ordered InAs0.5Sb0.5 (P1), neutral Sb vacancy (site 1 of 2), 32-atom supercell, elemental reference states by WC (remark: doubtful: it includes the strain energy of another functional's geometry) → ΔEf 2.29 eV
L13 Pt3Cu by r2SCAN → lattice constant a 5.445 angstrom, b 7.734 angstrom, lattice parameter c 2.747 angstrom
ordered Tl2S0.5Se0.5(010) slab (C2/m), 8.7-Å-thick slab by vdW-DF2 → theoretical band gap 0.49 eV
Sc4Cu2ZnAl(11-20) slab (R-3m), 4.6-Å-thick slab by r²SCAN+rVV10 → surface energy per unit area 1.54 J/m2
ordered AgAl0.5Ga0.5S2 (C2) by HSE06 → theoretical band gap 2.73 eV
AgSnBi(100) slab (I4mm), 5.0-Å-thick slab by LDA (remark: doubtful) → DOS within ~0.2 eV of EF 0.373 states/eV per atom
cadmium monoxide (CdO) (P63/m) by r2SCAN → mean atomic volume 19.9 Å^3/atom; vs expt.: CdO (Fm-3m): volume 12.94 Å³/atom (diffraction)
RuNi4Si10 (C2/m), Pd substituting for Ni (site 2 of 2), 1 in 12 by r2SCAN → DOS within ~0.4 eV of EF 0.236 states/eV per atom
CdHg5Te6 (P3m1), neutral Hg vacancy (site 4 of 5), 36-atom supercell, elemental reference states by LDA (remark: doubtful: it includes the strain energy of another functional's geometry) → ΔEf 1.92 eV
Ni2CuAg5Al2 (Pm) by MS-B86bl (remark: doubtful: it includes the strain energy of another functional's geometry) → enthalpy of formation 0.10 eV per atom
CaPd2Ag4 (I4/mmm), neutral Pd-on-Ag antisite defect, 28-atom supercell, elemental reference states by vdW-DF3-opt1 (remark: doubtful: it includes the strain energy of another functional's geometry) → ΔEf -0.22 eV
LaScNi2Ga2(10-10) slab (P-3m1), 7.4-Å-thick slab by r²SCAN+rVV10 (remark: doubtful: the cells may differ in a second way, such as a distortion that only some of them made, so their differences needn't come from the stated change) → DOS within ~0.2 eV of EF 0.585 states/eV per atom
ZrSc17As6P9S3 (P1) by optPBE-vdW → DOS within ~0.4 eV of EF 0.254 states/eV per atom
Ir2Co2PtAl5 (C2/m), neutral Pt-on-Ir antisite defect, 30 atoms/cell by rMS-RPBEl → DOS within ~0.4 eV of EF 0.353 states/eV per atom
2H delafossite silver aluminium oxide, substitutional Re on the Al site, 1 out of 8 by PBEsol+SOC (remark: doubtful: the moment doesn't fit the electron count, so bands are partly filled on this k-mesh) → total spin moment ms of the cell 2.251 μB, maximum atom-resolved spin moment 1.867 μB, maximum absolute site-resolved orbital moment m_orb 0.006 μB
Au2GaTe3 (Cc) by PET-OMAD-S (machine-learned potential) (remark: without LO-TO splitting) → maximum zone-center phonon frequency (no LO-TO splitting) 197 cm⁻¹
Nb3Rh7 (P-1), neutral N interstitial, 30 atoms/cell by r2SCAN → largest host-atom relaxation distance 0.221 angstrom
artroeite (H2PbAlO2F3), substitutional N on the O site (3-fold site), 1 out of 8 by HSE06 (remark: doubtful: the result may have an error that comes from the set-up or the analysis) → maximum atom-resolved spin moment 0.273 μB
Ta2WMoP4 (P-6m2), (11-20) surface, 6.5 Å film by r2SCAN → surface energy per unit area 2.54 J/m2
HgZn2S3(11-20) slab (R3m), 5.8-Å-thick slab by PBEsol → E_vac − E_CBM 4.05 eV
TiCu2Al(110) slab (Fm-3m), 6.3-Å-thick slab by r2SCAN → electron work function 4.59 eV
Cu2MnZrS4 (Fmm2), substitutional Ga on the Mn site, 1 out of 4 by PBEsol (remark: doubtful: the moment doesn't fit the electron count, so bands are partly filled on this k-mesh) → total spin moment ms of the cell 4.665 μB, maximum atom-resolved spin moment 3.883 μB
β-sodium metagallate(010) slab, 7.2-Å-thick slab by HSE06 → surface energy per unit area 1.15 J/m2
Ga2AlAs3 (Cc) by HLE16 → electron effective mass m* 0.08 m₀
ScSe2(001) slab (C2/m), 5.2-Å-thick slab by LDA → theoretical band gap 1.01 eV
Co5Al (P-62m) by r2SCAN → lattice constant a 4.326 angstrom, lattice parameter c 4.109 angstrom
Co2ZrSi2 (I4/mmm), substitutional Zn on the Co site, 1 out of 10 by HSE06 → substitutional energy 1.55 eV
BaZnSn2(001) slab (Cmcm), 7.1-Å-thick slab by HSE12s (remark: doubtful: it includes the strain energy of another functional's geometry) → surface energy per unit area 0.61 J/m2
Ni12ZnGe3 (Im-3m) by BEEF-vdW (remark: doubtful: it includes the strain energy of another functional's geometry) → energy of mixing ΔE_mix (reference states: Ni3Ge and Ni3Zn, both in space group Pm-3m) 2.578 meV atom⁻¹
Sc5SiSe4(100) slab (I4/m), 17.1-Å-thick slab by optB88-vdW (remark: doubtful: it includes the strain energy of another functional's geometry) → surface energy per unit area 1.05 J/m2
Pd4Cu3In2(010) slab (C2/m), 4.0-Å-thick slab by HISS (remark: doubtful: it includes the strain energy of another functional's geometry) → surface energy per unit area 1.35 J/m2
Zr2Ti3Ge4(010) slab (P21/c), 6.9-Å-thick slab by r²SCAN+D3(BJ)-ATM (remark: doubtful: it includes the strain energy of another functional's geometry) → surface energy per unit area 2.40 J/m2